TaW3O8 (Pmmm), -1.5% biaxial strain in the (100) plane
functional: PBE
V/N: 11.2 Å³ per atom

trigonal barium disilicide
functional: LDA
V/N: 24.2 Å³ per atom
measured: volume = 25.20 Å³/atom (diffraction)

LuNaO<sub>2</sub> (R-3m), at 1.5 GPa
functional: vdW-DF
V/N: 16.8 Å³ per atom

GeSb2Se4 (I-4m2), at 1.5 GPa
functional: PET-OMAD-S (machine-learned potential)
V/N: 24.6 Å³ per atom

NbMoGe2Si2 (Pm), -0.75% biaxial strain in the (001) plane
functional: PBE
V/N: 15.6 Å³ per atom

BiSbSeTe<sub>2</sub> (R3m), biaxially strained by +2.4% in the (0001) plane
functional: PET-OMat-S+D3(BJ) (machine-learned potential)
V/N: 31.3 Å³ per atom

W<sub>2</sub>Mo<sub>2</sub>S<sub>7</sub>Se (Pm), biaxially strained by -1% in the (001) plane
functional: GFN1-xTB (tight binding)
remark: doubtful: it relaxed to a cell whose proportions differ from the given one's by over 8%
V/N: 17.1 Å³ per atom

MgSiAs<sub>2</sub>O<sub>8</sub> (Amm2), under uniaxial strain of -2% in the [010] direction
functional: r2SCAN
V/N: 11.1 Å³ per atom

ordered HgS<sub>0.5</sub>Se<sub>0.5</sub> (P3m1)
functional: PET-OMat-S (machine-learned potential)
V/N: 28.9 Å³ per atom

VNbO4 (Pc), +0.8% biaxial strain in the (001) plane
functional: CHGNet 0.3.0 (machine-learned potential)
V/N: 11.7 Å³ per atom

LaSbTe<sub>4</sub> (P-6m2)
functional: LDA
V/N: 33.7 Å³ per atom

Hf3Ni2Si3 (Cmcm)
functional: PBEsol
V/N: 14.9 Å³ per atom
measured: volume = 15.35 Å³/atom (diffraction)

In<sub>4</sub>AlSbAs<sub>4</sub> (Cm)
functional: r2SCAN
V/N: 28.6 Å³ per atom

ordered Si<sub>0.5</sub>Ge<sub>0.5</sub> (Ama2), under uniaxial strain of -2% in the [010] direction
functional: MACE-MPA-0 (machine-learned potential)
V/N: 21.6 Å³ per atom

ZnTlGaO4 (R3m)
functional: PET-MAD-S 1.6+D3(BJ) (machine-learned potential)
V/N: 12.1 Å³ per atom

Ni<sub>3</sub>Ag<sub>3</sub>Sn<sub>2</sub> (Pmm2)
functional: MACE-MPA-0 (machine-learned potential)
V/N: 16.1 Å³ per atom

Bi<sub>5</sub>SbTe<sub>6</sub> (P3m1), biaxially strained by +1.5% in the (0001) plane
functional: PBE+D3(BJ)
V/N: 33.6 Å³ per atom

LiCuH2 (P4/mmm)
functional: PBE
V/N: 7.3 Å³ per atom

ordered Ga<sub>0.5</sub>Al<sub>0.5</sub>As (P-3m1)
functional: PBEsol
V/N: 18.6 Å³ per atom

low quartz (silicon dioxide)
functional: PBE
V/N: 13.4 Å³ per atom
measured: volume = 12.58 Å³/atom (diffraction)

NbS2 (P-3m1)
functional: LDA
V/N: 17.7 Å³ per atom

ordered Ge<sub>0.5</sub>Si<sub>0.5</sub>O<sub>2</sub> (Cmmm), under uniaxial strain of +2% in the [001] direction
functional: PBEsol
V/N: 8.8 Å³ per atom

ordered Hf<sub>0.25</sub>Zr<sub>0.75</sub>Se<sub>2</sub> (C2/m)
functional: LDA
V/N: 21.2 Å³ per atom

InGaAlSb3 (P3m1)
functional: LDA
V/N: 29.9 Å³ per atom